Crystal  Space group  Case  Functional  Volume [Å³ per atom]  experimental value
gamma-Ge$_{3}$N$_{4}$  Fd$\bar{3}$m  -  GGA-PBE  10.3  -
AlN  -  -  PW91  10.6  volume 10.43 Å³/atom (diffraction)
monoclinic Ag$_{5}$LaBa$_{2}$S$_{6}$  C2/m  +2.4% biaxial strain in the (001) plane  CHGNet 0.3.0 (machine-learned potential)  25.2  unstrained Ag5LaBa2S6 (C2/m): volume 23.47 Å³/atom (diffraction)
WMo3Se3Te5  Pm  +3% biaxial strain in the (001) plane  PBE+D3(BJ)  23.3  -
cubic GaN  -  -  PET-MAD-S 1.6 (machine-learned potential)  11.4  GaN (P63mc): volume 11.52 Å³/atom (diffraction)
orthorhombic PdCoFe  Imm2  -  EAM (force field)  12.7  -
orthorhombic ordered WGe$_{0.5}$Si$_{1.5}$  Amm2  +0.8% biaxial strain in the (001) plane  PET-OMat-S (machine-learned potential)  14.3  -
trigonal Ge$_{2}$As$_{2}$Te$_{5}$  P$\bar{3}$m1  -0.8% biaxial strain in the (0001) plane  rev-vdW-DF2  27.4  -
spinel In$_{2}$MnO$_{4}$  -  -1.5% biaxial strain in the (001) plane  PET-OMat-S (machine-learned potential)  13.6  -
tetragonal RuFe  P4/mmm  -  MACE-MPA-0 (machine-learned potential)  12.6  -
MgZn2O3  P3m1  -  LDA  11.6  -
rutile PdO$_{2}$  -  -  GGA-PBE  11.1  -
hexagonal Sn$_{2}$CdAu  P$\bar{6}$m2  P-6m2 order with 25% unlike pairs  GGA-PBE  25.8  -
B2 AlCo  Pm-3m  -  GGA-PBE  11.6  -
orthorhombic CdZnSeTe  Pmm2  -1% uniaxial strain along [010]  Stillinger-Weber (force field)  27.9  -
trigonal SnBaCO  P3m1  at 1 GPa  GGA-PBE  21.6  -